When substitutional Pb on the Si site (Pb_Si) (4-fold site) in Sr2MgPd4Si3 [P-4m2] (1/12 substitution) is calculated with HSE06, the electronic DOS in a window of about ±0.4 eV centered on the Fermi energy is 0.410 states/eV per atom.
When Ga5NP4 [I-4] is calculated with PBEsol, the mean atomic volume is 18.0 Å3/atom.
When a neutral B interstitial (B_i) in W2MnB2 [P4/mbm] (30 atoms/cell) is calculated with PBEsol+DMFT (remark: not the ground state), the largest long-lived d-shell local moment in the paramagnetic state is 1.682 μ_B and the max. d-shell μ_inst is 2.385 μ_B.
When substitutional Pt on the Au site (Pt_Au) in HfAu2Al [Fm-3m] (1/16 substitution) is calculated with HSE06 (remark: doubtful), the electronic DOS in a window of about ±0.4 eV centered on the Fermi energy is 0.207 states/eV per atom.
When S substituting for B (site 2 of 2) in TaNb2AlB8 [P6/mmm] (1 in 32) is calculated with vdW-DF-cx, the electronic DOS in a window of about ±0.4 eV centered on the Fermi energy is 0.291 states/eV per atom.
We ran rVV10 on LaH2I [R-3m] and found that its direction-averaged hole mass mh (harmonic mean) is 2.560 m_0, its VRH shear modulus G is 20.44 GPa, its polycrystalline Young's modulus (Hill) is 51.29 GPa, its elastic tensor component C11 is 97.25 GPa and its elastic tensor component C12 is 27.06 GPa.
We ran r²SCAN on the (010) surface plane of Y2FeNiGe4 [Amm2] (t_film = 6.1 Å) and found that its electronic DOS in a window of about ±0.2 eV centered on the Fermi energy is 0.609 states/eV per atom, its spin polarization near EF is -0.84 % and its largest local magnetic moment (spin contribution) is 2.835 μ_B.
We ran rVV10 on a sheet of LiZnCl3 [C2/m] (2 layers) and found that its E_vac − E_CBM is 3.74 eV.
We ran r²SCAN on a neutral Li vacancy (V_Li) (6-fold site) in Li2CrCl4 [C2/c] (28 atoms/cell) (remark: not the ground state) and found that its net spin magnetization integrated over the cell is 15 μ_B and its largest local magnetic moment (spin contribution) is 3.580 μ_B.
When Li2CdSiS4 [I-4] is calculated with HSE06, the theoretical lowest direct band-gap energy E_dir is 4.487 eV. Measurements on Li2CdSiS4 (Pmn21) find a band gap of 3.76 eV.
When the (010) surface of Pb3CdSeTe3 [Amm2] (22.0 Å film) is calculated with HSE06 (remark: doubtful: the cell's symmetry or starting geometry may have kept it from a lower structure), the theoretical lowest direct band-gap energy E_dir is 1.059 eV.
When Sr substituting for La (7-fold site) in La2SiO5 [P21/c] (1 in 8) is calculated with HSE06, the length of lattice vector a is 9.328 angstrom, the b-axis lattice constant is 7.759 angstrom, the c lattice constant is 6.962 angstrom, the ⟨dNN⟩ (dopant site, 7-fold coordination) is 2.568 angstrom and the relative change in volume per atom is 0.852 %.
When K3Na2I5 [Immm] is calculated with PET-OMAD-S (machine-learned potential), the formation energy from the elements is -1.49 eV/atom.
When a neutral Al vacancy in MnCoPtAl [F-43m] (32-atom cell) is calculated with r²SCAN, the electronic DOS in a window of about ±0.4 eV centered on the Fermi energy is 0.463 states/eV per atom, the net spin magnetization integrated over the cell is 39.2 μ_B and the largest local magnetic moment (spin contribution) is 3.677 μ_B.
We ran optB88-vdW on a free-standing 2D crystal of InBiS [C2/m] (1 monolayer) (remark: doubtful: it includes the strain energy of another functional's geometry) and found that its formation energy from the elements is -0.27 eV/atom.
When neutral C in an interstitial position (C_i) in V15Ru [Pm-3m] (32 atoms/cell) is calculated with LDA, the electronic DOS in a window of about ±0.4 eV centered on the Fermi energy is 1.277 states/eV per atom.